Simulation summary

Crystal, Space group, Case, Functional, Remark, Result, expt.
nickel monosilicide, F-43m, at 12 GPa, MACE-MPA-0 (machine-learned potential), -, volume 15.2 Å^3/atom, NiSi (Pnma) at ambient pressure: volume 12.09 Å³/atom (diffraction)
hafnium tantalum titanium silicide HfTaTi2Si4, Pmmm, at 12 GPa, LAK, -, volume 14.7 Å^3/atom, -
tantalum tungsten arsenide TaWAs4, Cmmm, -, PET-OMAD-S (machine-learned potential), -, B_0 151 GPa, -
Mg2PdZn, P4/mmm, -, revTPSS, -, volume 16.3 Å^3/atom, -
titanium dioxide, P3_121, -, GFN1-xTB (tight binding), -, VRH shear modulus G 11.78 GPa; aggregate Young's modulus Y (VRH) 33.13 GPa; single-crystal elastic constant C11 78.76 GPa; single-crystal elastic constant C12 40.53 GPa; single-crystal elastic constant C13 51.40 GPa, "TiO2 (P42/mnm): Young's modulus 285.1 GPa (Hill average of measured elastic constants); TiO2 (rutile, P42/mnm): shear modulus 115 GPa"
cesium palladium fluoride Cs2PdF6, Fm-3m, -, r²SCAN, -, calculated minimum direct band gap 2.791 eV, -
ordered AgInSe0.5Te1.5, C2, (001) in-plane biaxial strain of -2.4%, B3LYP, -, calculated minimum direct band gap 1.271 eV, -
Cd2BeS2Se, Imm2, -, PBE, -, calculated minimum direct band gap 1.202 eV, -
BaCaMg4As4, P2/m, -0.8% biaxial strain in the (001) plane, PET-OMAD-S (machine-learned potential), -, ΔE vs. the undeformed cell 0.952 meV/atom; average of the two in-plane principal stresses (tension taken as positive) -0.780 GPa, -
Hf6ZrC4N3, R3m, -, PBEsol, -, formation energy per atom -1.46 eV atom⁻¹, -
W6AlSiC4, P-6m2, "+2% [1-100] uniaxial strain, lateral dimensions fixed", PBEsol, -, calculated band gap 0.00 eV, -
scandium aluminum nitride Sc5AlN6, Cm, -, r²SCAN, -, hole conductivity effective mass (directional harmonic mean) 0.383 m_e, -
CaVAsO6, Cm, -, PET-OMat-S (machine-learned potential), -, B_0 37 GPa, -
Cr-Ga compound Cr3Ga, Pm-3n, -, MACE-MPA-0 (machine-learned potential), -, lowest zone-center optical phonon frequency (negative if imaginary) 143.9 cm^-1, -
strontium scandium rhenium oxide Sr2ScReO6, Fm-3m, (001) in-plane biaxial strain of +1.5%, optB86b-vdW, doubtful, spin polarisation of the electronic states near the Fermi level 27.77 %; highest spin magnetic moment among all atomic sites 0.588 μ_B, -
SnGeSiO6, P2, -, PBEsol, doubtful, hole conductivity effective mass (directional harmonic mean) 2.644 m_e, -
BeZnSnGeP4, I-4, -, HSE06@PBE, -, calculated band gap 1.77 eV, -
tr6-calcium disilicide, -, "initially R-3m, polymorph 2", r²SCAN, -, DOS within ~0.2 eV of E_F 0.146 states/eV per atom; energy per atom referenced to form 1 in space group R-3m -2.32 meV/atom, -
HfGeTiSiO8, I-4m2, -, HSE06, -, calculated band gap 2.72 eV, -
ordered Mg0.5Cd0.5In2Te4, F-43m, -, PET-OMAD-S (machine-learned potential), -, VRH shear modulus G 11.74 GPa; aggregate Young's modulus Y (VRH) 32.25 GPa; single-crystal elastic constant C11 49.80 GPa; single-crystal elastic constant C12 38.68 GPa; single-crystal elastic constant C44 19.26 GPa; ν_H 0.373, -
manganese nickel phosphide MnNiP, P-62m, (11-20) in-plane biaxial strain of +1.6%, PBEsol, -, DOS within ~0.2 eV of E_F 0.596 states/eV per atom; spin polarisation of the electronic states near the Fermi level -60.12 %; highest spin magnetic moment among all atomic sites 2.361 μ_B; ΔE vs. the undeformed cell 5.245 meV/atom; average of the two in-plane principal stresses (tension taken as positive) 4.983 GPa, -
Sc2InN3, P-3m1, -, LDA, -, formation energy per atom -1.58 eV atom⁻¹, -
Ta-Al compound TaAl12, Im-3, -, MACE-MPA-0 (machine-learned potential), -, VRH shear modulus G 38.81 GPa; aggregate Young's modulus Y (VRH) 101.6 GPa; single-crystal elastic constant C11 138.1 GPa; single-crystal elastic constant C12 64.11 GPa; single-crystal elastic constant C44 40.09 GPa, -
hafnium titanium vanadium nitride Hf2Ti2VN5, I4/mmm, at 16 GPa, PBEsol, -, volume 9.6 Å^3/atom, -